First-principles data

Gd3S2F4 in I4/mmm, -3% uniaxial strain along [001]; DFT-HSE06; V/N: 16 Å³/atom
rhombohedral As8Te3 in R-3m, -3% biaxial strain in the (0001) plane; rev-vdW-DF2; computed energy gap: 0.0 eV
tetragonal TaNbCo2Ag4 in P-4m2; PET-OMat-S (machine-learned potential); lowest optical phonon frequency at Γ (imaginary shown as negative): 77.38 cm^-1
orthorhombic Sn2Ge2SSe3 in Cmmm; PET-OMat-S (machine-learned potential); shear modulus (VRH average): 26.89 GPa; Young's modulus E in the Hill approximation: 68.15 GPa; Voigt-Reuss-Hill Poisson ratio ν_VRH: 0.267; polycrystalline longitudinal sound velocity: 3.930 km s⁻¹; isotropic aggregate V_S: 2.214 km s⁻¹; Debye characteristic temperature from elastic data: 251.9 K
W4Ru3Ir in Fmm2; vdW-DF-cx; density of states N(E) averaged over approximately E_F ± 0.2 eV: 0.959 states/eV per atom
hexagonal Mg7Ga in P-6m2; DFT-PBEsol; formation enthalpy: 0.0 eV atom⁻¹
orthorhombic MgZr4N5 in Immm, +3% biaxial strain in the (001) plane, other dimensions held; DFT-PBEsol; density of states N(E) averaged over approximately E_F ± 0.2 eV: 0.263 states/eV per atom; energy relative to the unstrained structure: 36.33 meV atom⁻¹; average in-plane stress (tensile positive): 15.69 GPa
monoclinic Mo4W5 in C2/m; SOGGA11; density of states N(E) averaged over approximately E_F ± 0.2 eV: 0.542 states/eV per atom
C8H19AlCl2N2 in P21; HSE06+D3; cell length a: 7.103 Å; unit cell dimension b: 9.091 Å; c-axis lattice parameter: 9.935 Å; density: 1.316 g/cm3; average nearest-neighbor distance ⟨d_NN⟩: 1.215 Å; lattice parameter β (conventional cell): 108.4 degrees; vs lab value: a = 7.146, b = 9.191, c = 10.048 Å (single crystal, 100 K, single-crystal X-ray diffraction, on the paper's own axes)
cubic CaPb3 in Pm-3m, -3% biaxial strain in the (001) plane; PET-OMat-S (machine-learned potential) (remark: without LO-TO splitting); highest phonon wavenumber at q = 0 (without LO–TO splitting): 151 cm^-1
HfNb2Cu in P4/mmm, on the lattice of HfZr2Cu; DFT-PBEsol; computed energy gap: 0.0 eV
cubic MgErNi4 in F-43m; DFT-PBEsol; density: 8.690 g/cm3; average nearest-neighbor distance ⟨d_NN⟩: 2.561 Å; cell length a: 6.882 Å; mean Er-site bond distance (CN = 16): 2.886 Å; vs lab value: a = 6.963 Å (powder X-ray diffraction)
VMnFeIn in F-43m, on the lattice of VMnFeAl; DFT-PBEsol; density of states N(E) averaged over approximately E_F ± 0.2 eV: 0.676 states/eV per atom; mean carrier speed at the Fermi energy: 1.996 10⁵ m/s; spin polarisation near the Fermi level: -74.03 %; maximum local spin moment: 0.751 Bohr magnetons
monoclinic HgZn5STe3Se2 in Pm; PET-OMat-S (machine-learned potential); shear modulus (VRH average): 21.66 GPa; Young's modulus E in the Hill approximation: 56.31 GPa; Voigt-Reuss-Hill Poisson ratio ν_VRH: 0.300; polycrystalline longitudinal sound velocity: 3.666 km s⁻¹; isotropic aggregate V_S: 1.960 km s⁻¹; Debye characteristic temperature from elastic data: 217.2 K
FeCu7 in I4/mmm; DFT-HSE06; lowest optical phonon frequency at Γ (imaginary shown as negative): 115.3 cm^-1
LuYO4 in Cm; TM (remark: doubtful); electron band mass: 1.02 m_e
trigonal ZrSn2S6 in P-31c; r2SCAN+D3(BJ); formation enthalpy: -0.9 eV atom⁻¹
InNiGaF6 in P312; PBEsol+DMFT; largest lasting magnetic moment of any d shell in the paramagnetic regime: 1.938 Bohr magnetons; max. d-shell μ_inst: 1.953 Bohr magnetons
cubic CrAu3 in Pm-3m, spins parallel; MS0; V/N: 16 Å³/atom
cubic PoSe3 in Im-3m, +2.25% biaxial strain in the (001) plane; DFT-r2SCAN; computed energy gap: 0.0 eV
AgAlO2 in Pna21, +1.5% uniaxial strain along [010]; DFT-HSE06; computed energy gap: 2.4 eV; vs lab value: AgAlO2 (Pna21): optical gap 2.8 eV (give or take 0.1, at an unstated temperature, by diffuse reflectance, on a powder)
BiAlO3 in R3m; DFT-HSE06; formation enthalpy: -2.1 eV atom⁻¹
trigonal TaSn2S2Se4 in P3m1; r2SCAN+rVV10; cell length a: 3.673 Å; c-axis lattice parameter: 18.46 Å; density: 6.145 g/cm3; average nearest-neighbor distance ⟨d_NN⟩: 2.615 Å
hexagonal RhCo7 in P-6m2, +2.4% biaxial strain in the (11-20) plane; DFT-PBEsol; net magnetic moment μ: 1.5 Bohr magnetons per atom